First-principles data

At the r²SCAN level, Al4 Pt4 Sr3 (I-43m, no. 217) (remark: metallic, and in good metals electrons carry most of the heat) shows a ratio of bulk modulus to shear modulus of 3.63, a longitudinal elastic wave velocity (vl) of 3.78 km/s, a S-wave velocity VS of 1.70 km/s, a Debye-averaged speed of sound of 1.92 km/s, a Debye temperature of 203 K and a theoretical minimum κL of 0.51 W/(m K). According to r2SCAN+rVV10, Sb8 Te3 (R-3m, no. 166) (remark: metallic, and in good metals electrons carry most of the heat) has a ratio of bulk modulus to shear modulus of 1.49, a longitudinal elastic wave velocity (vl) of 3.26 km/s, a S-wave velocity VS of 1.94 km/s, a Debye-averaged speed of sound of 2.15 km/s, a Debye temperature of 202 K and a theoretical minimum κL of 0.40 W/(m K). According to r²SCAN, Au1 Cu2 Ni1 (I4/mmm, no. 139) (remark: metallic, and in good metals electrons carry most of the heat) has a ratio of bulk modulus to shear modulus of 3.46, a longitudinal elastic wave velocity (vl) of 4.42 km/s, a S-wave velocity VS of 2.02 km/s, a Debye-averaged speed of sound of 2.28 km/s, a Debye temperature of 290 K and a theoretical minimum κL of 0.86 W/(m K). At the r²SCAN level, Ag2 Au2 Bi1 (C2/m, no. 12) (remark: metallic, and in good metals electrons carry most of the heat) shows a ratio of bulk modulus to shear modulus of 7.08, a longitudinal elastic wave velocity (vl) of 2.89 km/s, a S-wave velocity VS of 0.99 km/s, a Debye-averaged speed of sound of 1.13 km/s, a Debye temperature of 124 K and a theoretical minimum κL of 0.37 W/(m K). According to r²SCAN, Ba2 Ge2 Sn1 (Cmmm, no. 65) (remark: metallic, and in good metals electrons carry most of the heat) has a ratio of bulk modulus to shear modulus of 1.49, a longitudinal elastic wave velocity (vl) of 3.59 km/s, a S-wave velocity VS of 2.13 km/s, a Debye-averaged speed of sound of 2.36 km/s, a Debye temperature of 223 K and a theoretical minimum κL of 0.44 W/(m K). At the r²SCAN level, Ag1 La4 N1 Si1 (Cmcm, no. 63) (remark: metallic, and in good metals electrons carry most of the heat) shows a ratio of bulk modulus to shear modulus of 2.52, a longitudinal elastic wave velocity (vl) of 4.01 km/s, a S-wave velocity VS of 2.05 km/s, a Debye-averaged speed of sound of 2.29 km/s, a Debye temperature of 225 K and a theoretical minimum κL of 0.49 W/(m K). At the r²SCAN level, Hf2In (I4/mmm) (remark: metallic, and in good metals electrons carry most of the heat) shows a ratio of bulk modulus to shear modulus of 2.71, a longitudinal elastic wave velocity (vl) of 3.79 km/s, a S-wave velocity VS of 1.88 km/s, a Debye-averaged speed of sound of 2.11 km/s, a Debye temperature of 225 K and a theoretical minimum κL of 0.54 W/(m K). According to r²SCAN, Al1 Co1 Ir1 Ti1 (F-43m, no. 216) (remark: metallic, and in good metals electrons carry most of the heat) has a ratio of bulk modulus to shear modulus of 1.94, a longitudinal elastic wave velocity (vl) of 5.93 km/s, a S-wave velocity VS of 3.27 km/s, a Debye-averaged speed of sound of 3.65 km/s, a Debye temperature of 457 K and a theoretical minimum κL of 1.2 W/(m K). According to r²SCAN, Ca5 In4 Pd1 (P4/mmm, no. 123) (remark: metallic, and in good metals electrons carry most of the heat) has a ratio of bulk modulus to shear modulus of 2.04, a longitudinal elastic wave velocity (vl) of 3.81 km/s, a S-wave velocity VS of 2.07 km/s, a Debye-averaged speed of sound of 2.31 km/s, a Debye temperature of 230 K and a theoretical minimum κL of 0.49 W/(m K). At the r²SCAN level, Na4Al3Si3O12I (P-43n) shows a ratio of bulk modulus to shear modulus of 1.98, a longitudinal elastic wave velocity (vl) of 6.24 km/s, a S-wave velocity VS of 3.43 km/s, a Debye-averaged speed of sound of 3.82 km/s, a Debye temperature of 452 K and a theoretical minimum κL of 1.2 W/(m K). According to r²SCAN, Rh1 S3 Y4 (Cmmm, no. 65) (remark: metallic, and in good metals electrons carry most of the heat) has a ratio of bulk modulus to shear modulus of 1.91, a longitudinal elastic wave velocity (vl) of 5.21 km/s, a S-wave velocity VS of 2.89 km/s, a Debye-averaged speed of sound of 3.22 km/s, a Debye temperature of 343 K and a theoretical minimum κL of 0.78 W/(m K). At the r²SCAN level, Cu2 Nb3 Ti2 (C2/m, no. 12) (remark: metallic, and in good metals electrons carry most of the heat) shows a ratio of bulk modulus to shear modulus of 3.48, a longitudinal elastic wave velocity (vl) of 5.21 km/s, a S-wave velocity VS of 2.38 km/s, a Debye-averaged speed of sound of 2.68 km/s, a Debye temperature of 317 K and a theoretical minimum κL of 0.88 W/(m K). At the r2SCAN+rVV10 level, Cu1 In2 Te4 (C2/m, no. 12) (remark: metallic, and in good metals electrons carry most of the heat) shows a ratio of bulk modulus to shear modulus of 1.85, a longitudinal elastic wave velocity (vl) of 2.82 km/s, a S-wave velocity VS of 1.58 km/s, a Debye-averaged speed of sound of 1.76 km/s, a Debye temperature of 169 K and a theoretical minimum κL of 0.35 W/(m K). According to r²SCAN, Al1 Ni12 V3 (P-6m2, no. 187) (remark: metallic, and in good metals electrons carry most of the heat) has a ratio of bulk modulus to shear modulus of 2.21, a longitudinal elastic wave velocity (vl) of 6.58 km/s, a S-wave velocity VS of 3.50 km/s, a Debye-averaged speed of sound of 3.91 km/s, a Debye temperature of 525 K and a theoretical minimum κL of 1.5 W/(m K). According to r²SCAN, Cu2 Mg1 S4 Si1 (I-42m, no. 121) has a ratio of bulk modulus to shear modulus of 2.52, a longitudinal elastic wave velocity (vl) of 6.02 km/s, a S-wave velocity VS of 3.07 km/s, a Debye-averaged speed of sound of 3.44 km/s, a Debye temperature of 386 K and a theoretical minimum κL of 0.96 W/(m K). At the r²SCAN level, Ba2 Mg1 O6 Rh1 (Fm-3m, no. 225) shows a ratio of bulk modulus to shear modulus of 1.66, a longitudinal elastic wave velocity (vl) of 6.10 km/s, a S-wave velocity VS of 3.52 km/s, a Debye-averaged speed of sound of 3.91 km/s, a Debye temperature of 494 K and a theoretical minimum κL of 1.3 W/(m K). According to r²SCAN, Sc1 Y1 Zn4 (P6/mmm, no. 191) (remark: metallic, and in good metals electrons carry most of the heat) has a ratio of bulk modulus to shear modulus of 1.44, a longitudinal elastic wave velocity (vl) of 5.15 km/s, a S-wave velocity VS of 3.09 km/s, a Debye-averaged speed of sound of 3.42 km/s, a Debye temperature of 384 K and a theoretical minimum κL of 0.90 W/(m K). According to r2SCAN+U, Cu3 Ni4 O12 Zr1 (Im-3, no. 204) (remark: metallic, and in good metals electrons carry most of the heat) has a ratio of bulk modulus to shear modulus of 2.58, a longitudinal elastic wave velocity (vl) of 7.26 km/s, a S-wave velocity VS of 3.67 km/s, a Debye-averaged speed of sound of 4.11 km/s, a Debye temperature of 584 K and a theoretical minimum κL of 1.9 W/(m K). According to r²SCAN, Pd5 Zr1 (Cmmm, no. 65) (remark: metallic, and in good metals electrons carry most of the heat) has a ratio of bulk modulus to shear modulus of 2.53, a longitudinal elastic wave velocity (vl) of 5.00 km/s, a S-wave velocity VS of 2.54 km/s, a Debye-averaged speed of sound of 2.85 km/s, a Debye temperature of 339 K and a theoretical minimum κL of 0.89 W/(m K). At the r²SCAN level, Ge2 Hf1 Zn2 (Cmcm, no. 63) (remark: metallic, and in good metals electrons carry most of the heat) shows a ratio of bulk modulus to shear modulus of 2.51, a longitudinal elastic wave velocity (vl) of 4.29 km/s, a S-wave velocity VS of 2.19 km/s, a Debye-averaged speed of sound of 2.46 km/s, a Debye temperature of 288 K and a theoretical minimum κL of 0.75 W/(m K). In the lab, TaSe2 (1T, commensurate CDW (star-of-David), triclinic AC stacking, P-1) shows a Debye temperature of 206 K (single crystal, calorimetric, specific heat). At the r2SCAN+rVV10 level, TaSe2 (P-6m2) (remark: metallic, and in good metals electrons carry most of the heat) shows a ratio of bulk modulus to shear modulus of 1.65, a longitudinal elastic wave velocity (vl) of 3.17 km/s, a S-wave velocity VS of 1.83 km/s, a Debye-averaged speed of sound of 2.03 km/s, a Debye temperature of 215 K and a theoretical minimum κL of 0.48 W/(m K). According to r²SCAN, Al3 Ba2 Ga4 Mg1 (P-4m2, no. 115) (remark: metallic, and in good metals electrons carry most of the heat) has a ratio of bulk modulus to shear modulus of 1.42, a longitudinal elastic wave velocity (vl) of 4.62 km/s, a S-wave velocity VS of 2.79 km/s, a Debye-averaged speed of sound of 3.08 km/s, a Debye temperature of 321 K and a theoretical minimum κL of 0.69 W/(m K). At the r²SCAN level, Cs1 I1 O3 (R3m, no. 160) shows a ratio of bulk modulus to shear modulus of 1.60, a longitudinal elastic wave velocity (vl) of 2.91 km/s, a S-wave velocity VS of 1.70 km/s, a Debye-averaged speed of sound of 1.89 km/s, a Debye temperature of 205 K and a theoretical minimum κL of 0.47 W/(m K). At the r²SCAN level, Ga4 Ir1 Pt1 Sr2 (Amm2, no. 38) (remark: metallic, and in good metals electrons carry most of the heat) shows a ratio of bulk modulus to shear modulus of 2.16, a longitudinal elastic wave velocity (vl) of 3.62 km/s, a S-wave velocity VS of 1.93 km/s, a Debye-averaged speed of sound of 2.16 km/s, a Debye temperature of 231 K and a theoretical minimum κL of 0.54 W/(m K). At the r²SCAN level, Hf2NbMn8Al (P3m1) (remark: metallic, and in good metals electrons carry most of the heat) shows a ratio of bulk modulus to shear modulus of 1.09, a longitudinal elastic wave velocity (vl) of 4.78 km/s, a S-wave velocity VS of 3.07 km/s, a Debye-averaged speed of sound of 3.38 km/s, a Debye temperature of 408 K and a theoretical minimum κL of 1.0 W/(m K). According to r2SCAN+rVV10, Cs1 Eu1 S2 (R-3m, no. 166) has a ratio of bulk modulus to shear modulus of 1.83, a longitudinal elastic wave velocity (vl) of 3.80 km/s, a S-wave velocity VS of 2.14 km/s, a Debye-averaged speed of sound of 2.38 km/s, a Debye temperature of 227 K and a theoretical minimum κL of 0.46 W/(m K). At the r²SCAN level, Cl2 Cu3 O4 Sr2 (I4/mmm, no. 139) shows a ratio of bulk modulus to shear modulus of 1.98, a longitudinal elastic wave velocity (vl) of 4.94 km/s, a S-wave velocity VS of 2.72 km/s, a Debye-averaged speed of sound of 3.03 km/s, a Debye temperature of 349 K and a theoretical minimum κL of 0.87 W/(m K). According to r²SCAN, Ba2 Ge5 O18 Si3 (P-6, no. 174) has a ratio of bulk modulus to shear modulus of 2.06, a longitudinal elastic wave velocity (vl) of 6.83 km/s, a S-wave velocity VS of 3.71 km/s, a Debye-averaged speed of sound of 4.14 km/s, a Debye temperature of 517 K and a theoretical minimum κL of 1.4 W/(m K). According to r²SCAN, Co3 Mn1 P4 (Pm, no. 6) (remark: metallic, and in good metals electrons carry most of the heat) has a ratio of bulk modulus to shear modulus of 1.43, a longitudinal elastic wave velocity (vl) of 7.57 km/s, a S-wave velocity VS of 4.55 km/s, a Debye-averaged speed of sound of 5.04 km/s, a Debye temperature of 667 K and a theoretical minimum κL of 1.8 W/(m K). At the r²SCAN level, BaCuCrSe3 (P21/m) shows a ratio of bulk modulus to shear modulus of 1.80, a longitudinal elastic wave velocity (vl) of 3.95 km/s, a S-wave velocity VS of 2.24 km/s, a Debye-averaged speed of sound of 2.49 km/s, a Debye temperature of 259 K and a theoretical minimum κL of 0.57 W/(m K). At the r²SCAN level, Zr2CP (P63/mmc) (remark: metallic, and in good metals electrons carry most of the heat) shows a ratio of bulk modulus to shear modulus of 1.46, a longitudinal elastic wave velocity (vl) of 7.63 km/s, a S-wave velocity VS of 4.57 km/s, a Debye-averaged speed of sound of 5.06 km/s, a Debye temperature of 599 K and a theoretical minimum κL of 1.5 W/(m K). At the r2SCAN+rVV10 level, (S8)3(AsI3) (R3m) shows a ratio of bulk modulus to shear modulus of 1.66, a longitudinal elastic wave velocity (vl) of 2.79 km/s, a S-wave velocity VS of 1.61 km/s, a Debye-averaged speed of sound of 1.79 km/s, a Debye temperature of 177 K and a theoretical minimum κL of 0.37 W/(m K).